Cu4MgScSi4 (P4/mmm, no. 123) (non-spin-polarized) was studied in DFT (r2SCAN), where its volume per atom equals 15 Å³/atom.

Within DFT (r2SCAN), PdK2As2 (Cmcm, no. 63) is found to have a volume per atom of 27 Å³/atom.

InTl3F6 (Fm-3m, no. 225) was studied in hybrid DFT (HSE06), where its volume per atom equals 21 Å³/atom.

Within DFT (r2SCAN), silver metaniobate (R3c, no. 161) is found to have a volume per atom of 12 Å³/atom. In experiments on AgNbO3 (Pbcm), the volume is 12.15 Å³/atom (292 K, diffraction).

Within DFT (r2SCAN), FeTlSe2 (F222, no. 22) is found to have a volume per atom of 27 Å³/atom. In the lab, FeTlSe2 (C2/m) shows a volume of 25.75 Å³/atom (diffraction).

Rb2BiTaO6 (Fm-3m) was studied in hybrid DFT (HSE06), where its volume per atom equals 14 Å³/atom.

Within r2SCAN+U, LiNi2MnO4 (C2/c) is found to have a volume per atom of 9 Å³/atom.

Within HSEsol, BaSrO2 (R-3m) is found to have a volume per atom of 18 Å³/atom.

PtLaSb (P63mc, no. 186) was studied in DFT (r2SCAN), where its volume per atom equals 26 Å³/atom.

Within DFT (r2SCAN), PbSr2 (Pnma, no. 62) is found to have a volume per atom of 39 Å³/atom. In the lab, PbSr2 (Pnma) shows a volume of 38.47 Å³/atom (diffraction).

Within r2SCAN+rVV10, HgCuRb2Br6 (P1, no. 1) is found to have a volume per atom of 32 Å³/atom.

Within DFT (r2SCAN), titanium(IV) telluride (P42/mnm, no. 136) is found to have a volume per atom of 29 Å³/atom. Measurements on TiTe2 (P-3m1) find a volume of 26.76 Å³/atom (diffraction).

Within r2SCAN+rVV10, Os3As4Te2 (Pnnm, no. 58) is found to have a volume per atom of 19 Å³/atom.

Within DFT (r2SCAN), Lu3InN4 (Pm-3m) is found to have a volume per atom of 13 Å³/atom.

Within DFT (PBE), V2Ta8Os2O7 (Cmmm, no. 65) is found to have a volume per atom of 13 Å³/atom.

Tl2Y3 (P4/mbm, no. 127) was studied in DFT (r2SCAN), where its volume per atom equals 29 Å³/atom.

Within DFT (r2SCAN), AgVP2S6 (P2/c) is found to have a volume per atom of 22 Å³/atom. As measured, it has a volume of 20.47 Å³/atom (diffraction).

ZrHgTe2 (P63/mmc, no. 194) was studied in DFT (r2SCAN), where its volume per atom equals 33 Å³/atom.

Within DFT (PBE), InAgP2Se6 (P-31c, no. 163) is found to have a volume per atom of 28 Å³/atom. As measured, it has a volume of 24.26 Å³/atom (diffraction).

Within DFT (r2SCAN), Be2B6ON6 (R-3m) (no spin) is found to have a volume per atom of 6 Å³/atom.

Within DFT (r2SCAN), Ni3Mn2Ge3 (P63/mcm, no. 193) (non-spin-polarized) is found to have a volume per atom of 12 Å³/atom.

LiGdCd2 (P4/mmm) was studied in DFT (r2SCAN), where its volume per atom equals 24 Å³/atom.

Within r2SCAN+rVV10, SnGeO2 (Pmma, no. 51) is found to have a volume per atom of 15 Å³/atom.

Within r2SCAN+rVV10, Gd(OH)3 (P63/m) is found to have a volume per atom of 9 Å³/atom. In experiments on Gd(OH)3 (P63/m), the volume is 9.00 Å³/atom (diffraction).

Within DFT (r2SCAN), gadolinium oxide hydroxide (Pca21, no. 29) is found to have a volume per atom of 11 Å³/atom.

AuCs5Te2 (P4/nmm, no. 129) was studied in DFT (PBE), where its volume per atom equals 56 Å³/atom.

Within DFT (PBE), PNF2 (Cmc21) is found to have a volume per atom of 18 Å³/atom. When PNF2 (Pnma) is measured, the volume is 15.39 Å³/atom (diffraction).

Within DFT (r2SCAN), Ni3Nb3B2P (P-62m, no. 189) is found to have a volume per atom of 12 Å³/atom.

AgKBr3 (Pnma, no. 62) was studied in HSEsol, where its volume per atom equals 30 Å³/atom.

Within r2SCAN+rVV10, Ag2BaC3S2 (P-3m1, no. 164) is found to have a volume per atom of 18 Å³/atom.

Heusler VFe2Si was studied in DFT (r2SCAN), where its volume per atom equals 11 Å³/atom. Experimentally, it has a volume of 11.15 Å³/atom (diffraction).

magnesium silver antimonide (P4/nmm, no. 129) was studied in DFT (r2SCAN), where its volume per atom equals 22 Å³/atom. As measured, MgAgSb (I-4c2) has a volume of 22.27 Å³/atom (diffraction).